SevenNet-l3i5+D3(BJ) (machine-learned potential) gives C6N4 [P21/c, No. 14] (+0.8% biaxial strain in the (010) plane) an energy relative to the unstrained cell of 0.109 meV/atom and a mean in-plane stress, positive in tension of 0.141 GPa.
PET-OMAD-S (machine-learned potential) predicts that Pt2Li [Fd-3m, No. 227] has an energy of formation of -0.4 eV per atom.
DFT-r2SCAN gives LaTlSeTe [R3m, No. 160] an energy of formation of -1.5 eV per atom.
DFT-r2SCAN predicts that LiSbSe2 [R-3m, No. 166] (on the lattice of InSbSe2) has a calculated band gap of 0.9 eV.
HSE06+D3 predicts that H2AlCl5 [P1, No. 1] has a mean electron mass of 0.50 electron masses.
DFT-r2SCAN predicts that PbNiC2O6 [R-3m, No. 166] (at 5 GPa) has a volume of 11 Å³ per atom.
DFT-r2SCAN gives Ba2OTe [P4/nmm] (-3% biaxial strain in the (001) plane) a volume of 31 Å³ per atom. In experiments on unstrained Ba2OTe (P4/nmm), the volume is 31.49 Å³/atom (200 K, diffraction).
DFT-PBEsol predicts that TiNbW2Al12 [Pmmm, No. 47] (+1.5% uniaxial strain along [100], other dimensions held) has a density of states within about 0.4 eV of the Fermi level of 0.357 states/eV per atom, an energy relative to the unstrained cell of 2.382 meV/atom and a uniaxial stress, positive in tension of 3.283 GPa.